- Ga2SSe in R-3m, no. 166, neutral Ga_{S}, 32-atom cell, from the pure elements: DFT-LDA (remark: doubtful: it includes the strain energy of another functional's geometry) defect formation energy 3.25 eV
- ZrAgAl in I4mm: DFT (r2SCAN) lattice constant a 3.061 Å, lattice constant c 11.65 Å, density 6.878 g/cm³, mean distance to the nearest neighbour 2.792 Å, shortest distance between two atoms 2.732 Å
- Cl3CoK, (10-10) surface slab, about 12 Å thick (on the ordered crystal's own axes), with Rb for the outermost K: hybrid DFT (HSE06) ionization energy 6.20 eV
- GaLaNi2, (10-10) surface slab, about 11 Å thick (on the ordered crystal's own axes), with Ce for the outermost La: DFT (PBEsol) net moment 0.02 μB/atom
- Ag2Ga4Sc3 in C2/m, no. 12, (001) slab, 14.5 Å film: DFT (r2SCAN) mean distance to the nearest neighbour 2.672 Å, distance between the film's outermost nuclei 12.81 Å, shortest distance between two atoms 2.520 Å
- As4CdSi2Zn in I-4, no. 82: r2SCAN0 computed widest gap near the Fermi level 2.709 eV, computed gap between filled and empty levels 2.709 eV
- Ni6PtSn in P-6m2, no. 187, neutral V_{Ni} (site 1 of 2), 24-atom cell: r2SCAN+rVV10 density of states within about 0.4 eV of the Fermi level 1.063 states/eV per atom, spin polarisation near the Fermi level -55.85 %, net spin moment of the cell 9.912 μB, largest spin moment on one atom 0.633 μB
- F6Na2Th in P-31m, no. 162, neutral V_{Na}, 27-atom cell: DFT-LDA net spin moment of the cell 0.999 μB, largest spin moment on one atom 0.064 μB
- Ca3SiO in Pm-3m, Bi substituting for Si, 1 in 7: DFT (r2SCAN) substitution energy -0.74 eV
- NbVO5 in Pnma, Mg substituting for V, 1 in 4: PBEsol+U (remark: doubtful: the moment doesn't fit the electron count, so bands are partly filled on this k-mesh) net spin moment of the cell 1.369 μB, largest spin moment on one atom 0.916 μB
- Ge4Ir3Pt in Pm, no. 6, Cu_{Ir} (site 1 of 3), 1 in 12: rev-vdW-DF2 (remark: doubtful: it includes the strain energy of another functional's geometry) substitution energy 0.11 eV
- Ga6Ge5 in R-3c, neutral Ga interstitial, 44-atom cell: DFT (r2SCAN) (remark: doubtful: the result may have an error that comes from the set-up or the analysis) largest shift of a host atom 1.826 Å
- mercury selenide (HgSe) in Pnma, no. 62: rev-vdW-DF2 volume 27.2 Å³/atom; vs expt.: HgSe (F-43m): volume = 28.07 Å³/atom (diffraction)
- Bi6O8S in R-3: DFT (r2SCAN) energy of formation -1.18 eV/atom
- B2 TiRu in Pm-3m, Rh substituting for Ru, 1 in 16: DFT (r2SCAN) density of states within about 0.4 eV of the Fermi level 0.328 states/eV per atom
- Cu5Ge in Cmmm, no. 65, neutral Ge_{Cu} (site 1 of 3), 36-atom cell, Ge-rich: PET-MAD-S 1.6 (machine-learned potential) defect formation energy 1.13 eV
- magnesium germanium arsenide (MgGeAs2) in I-42d, no. 122, Be_{Mg}, 1 in 10: HSEsol computed widest gap near the Fermi level 1.543 eV, computed gap between filled and empty levels 1.543 eV
- AgLaSi in Cmcm, no. 63: DFT (PBEsol) bulk modulus 84 GPa
- Cr2F14Na4NiPd in C2/m, no. 12: hybrid DFT (HSE06) (remark: doubtful: the cells may be in different spin or electronic states, so their differences needn't come from the stated change) computed band gap 3.30 eV
- Cu12GaGe3 in Fmm2, no. 42: DFT (r2SCAN) mean distance from Ga to its 12 nearest neighbours 2.590 Å
- β-tungsten, (311) slab, 4.4 Å film: DFT (r2SCAN) mean distance to the nearest neighbour 2.498 Å, distance between the film's outermost nuclei 3.377 Å, shortest distance between two atoms 2.406 Å
- Cu3Sn in P63/mmc, (0001) surface, 4.2 Å film: DFT-LDA density of states within about 0.2 eV of the Fermi level 0.501 states/eV per atom
- In5As2Sb3 in Cm, (010) surface, 4.5 Å film: HSE12 ionization energy 5.41 eV
- CNTa2 in P-6m2, no. 187, Ti_{Ta} (site 1 of 4), 12.5% Ti: DFT-LDA density of states within about 0.4 eV of the Fermi level 0.580 states/eV per atom, net spin moment of the cell 0.000 μB, largest spin moment on one atom 0.000 μB
- La2Pt6Ga in C2/m: DFT (PBEsol) density of states within about 0.4 eV of the Fermi level 0.388 states/eV per atom
- AgAuPd2Sn4 in P-3m1, no. 164: DFT (r2SCAN) volume 21.4 Å³/atom
- hafnium indium carbide (Hf2InC) in R3m, no. 160: SevenNet-0 (machine-learned potential) volume 17.9 Å³/atom
- BaIrSbO6 in P312, (11-20) surface, 8.0 Å film: DFT (r2SCAN) ionization energy 5.47 eV
- CuLaNi4 in P-6m2, no. 187, neutral La_{i}, 36-atom cell: DFT (PBEsol) density of states within about 0.4 eV of the Fermi level 0.957 states/eV per atom, net spin moment of the cell 0.000 μB, largest spin moment on one atom 0.000 μB
- In2GaP3 in Cm, neutral Ga vacancy (site 1 of 2), 36-atom cell, from the pure elements: hybrid DFT (HSE06) (remark: doubtful: it includes the strain energy of another functional's geometry) defect formation energy 5.41 eV
- BiKSSe in R3m, no. 160, (11-20) slab, 6.2 Å film: r2SCAN+rVV10 surface energy 0.62 J/m2
- Al6Ni5Pt in Pmmm, no. 47, neutral Pt_{Al} (next to 6 Al, 6 Ni and 2 Pt), 24-atom cell, from the pure elements: DFT (r2SCAN) defect formation energy 0.84 eV